Computed values

InCuS2 in P63/mmc, #194
functional: HSEsol
calculated maximum gap around the Fermi energy: 1.979 eV
calculated HOMO-LUMO energy gap ΔEHL: 1.979 eV
experiment: InCuS2 (I-42d): band gap 1.5 eV (optical absorption and thermoreflectance)